Computed values

With GGA-PBEsol, we obtain for Ti4V2CN [P-3m1] (on the lattice of Ti4Al2CN) a density of states within about 0.2 eV of the Fermi level of 1.220 states/eV per atom.
Calculations on IrCo4Al7 [Pmmm] (-0.5% biaxial strain in the (001) plane) with PET-OMat-S (machine-learned potential) yield an energy relative to the unstrained cell of 0.865 meV/atom and a mean in-plane stress, positive in tension of -1.864 GPa.
With GGA-PBEsol, we obtain for rock-salt scandium(III) nitride (-2% equibiaxial strain in (001)) (remark: without LO-TO splitting) a top optical phonon of 368 cm-1. In the lab, ScN (Fm-3m) shows a highest zone-centre phonon of 340.7 cm⁻¹ (film, spectroscopic ellipsometry).
With r²SCAN, we obtain for Cd3Se2Te [P3m1] (ε_[0001] = +0.75%, uniaxial) a calculated smallest direct gap of 0.569 eV.
With GGA-PBE, we obtain for scandium gold iron oxide (ScAu2FeO4) [C2/m] (+1% equibiaxial strain in (001)) a volume of 13.6 Å³/atom.
Calculations on SiGeO4 [P2_1/c] (+1.5% equibiaxial strain in (001)) with GGA-PBEsol yield a hole mass (harmonic mean over directions) of 1.294 m_e.
Calculations on SnSi2Ge3 [I-4m2] with r²SCAN yield an energy of formation of 0.06 eV/atom.
With r²SCAN, we obtain for paraelectric lithium metaniobate (remark: doubtful: it includes the strain energy of another functional's geometry) an energy of formation of -2.68 eV/atom. In the lab, LiNbO3 (hexagonal, R3c) shows a formation enthalpy of -1365.2 kJ/mol (298 K).
Calculations on cubic SrRuO3 [Pm-3m] with GGA-PBE (remark: not the ground state) yield a lattice constant a of 3.972 Å, a density of 6.271 g/cm³ and a mean distance to the nearest neighbour of 2.151 Å. Experimentally, SrRuO3 (orthorhombic, Pnma) has a density of 6.484 g/cm³.
Calculations on Sb [Pm-3m] with r2SCAN+D3(BJ) yield a volume of 28.7 Å³/atom. When it is measured, the volume is 31.55 Å³/atom (diffraction).
Calculations on K2O6BrCl [R3m] (+3.6% [1-100] uniaxial strain, lateral dimensions fixed) with GGA-PBEsol yield a mean distance to the nearest neighbour of 1.840 Å, a shortest distance from Cl to its first shell of neighbours of 1.506 Å and a longest distance from Cl to its first shell of neighbours of 1.508 Å.
With PET-OMAD-S (machine-learned potential), we obtain for TiAl3C3 [P63/mmc] a bulk modulus of 174 GPa.
With MACE-MPA-0 (machine-learned potential), we obtain for the Ni-Cu compound Ni3Cu5 [Cm] an energy of formation of 0.02 eV/atom.
Calculations on dipotassium manganese tetrafluoride [I4/mmm] (-1% equibiaxial strain in (001)) with GGA-PBEsol yield a strain normal to the (001) plane of 0.763 %.
Calculations on BiSbO4 [Cmmm] (+0.8% biaxial strain in the (001) plane) with DFT-LDA yield a mean electron mass of 0.36 m_e.
With revPBE, we obtain for barium strontium zirconium oxide (BaSrZr2O6) [Cmmm] (remark: doubtful: it includes the strain energy of another functional's geometry) an energy relative to the Amm2 structure of -0.90 meV/atom.
Calculations on cadmium zinc oxide (CdZnO2) [Pmc2_1] (ordering with Pm symmetry, 67% of pairs unlike) with PET-MAD-S 1.6+D3(BJ) (machine-learned potential) yield an energy relative to the P3m1 order of -45.13 meV/atom.
Calculations on H2CdSiO4 [Pm] with MACE-MPA-0 (machine-learned potential) (remark: without LO-TO splitting) yield a top optical phonon of 2894 cm-1.
With r2SCAN+D3(BJ), we obtain for ruthenium tribromide [P6_3/mcm] (ε_biax = +2.4% in the (0001) plane, all other strains zero) a mean distance to the nearest neighbour of 2.500 Å, a shortest distance from Ru to its first shell of neighbours of 2.500 Å and a longest distance from Ru to its first shell of neighbours of 2.500 Å.
Calculations on titanium molybdenum silicide (Ti3MoSi8) [C222] (+1% equibiaxial strain in (001)) with CHGNet 0.3.0 (machine-learned potential) yield an energy relative to the unstrained cell of 1.633 meV/atom and a mean in-plane stress, positive in tension of 1.657 GPa.
With B3LYP, we obtain for cesium silver yttrium bromide (Cs2AgYBr6) [I4/mmm] a calculated band gap of 5.04 eV.
Calculations on cerium hafnium oxide (Ce3HfO8) [P4/mmm] with GGA-PBEsol yield a density of 8.088 g/cm³, a mean distance to the nearest neighbour of 2.282 Å, a lattice constant a of 3.742 Å, a lattice constant c of 10.65 Å and a mean distance from the Hf site to its 8 nearest neighbours of 2.234 Å.
With PET-MAD-S 1.6+D3(BJ) (machine-learned potential), we obtain for Sc2AlN3 [C2/m] (-4.5% uniaxial strain along [100], other dimensions held) an energy relative to the unstrained cell of 34.03 meV/atom and a uniaxial stress, positive in tension of -24.56 GPa.
With GFN1-xTB (tight binding), we obtain for zirconium(IV) selenide [Pca2_1] a calculated smallest direct gap of 0.457 eV. In experiments on ZrSe2 (P-3m1), the smallest direct gap is 1.61 eV.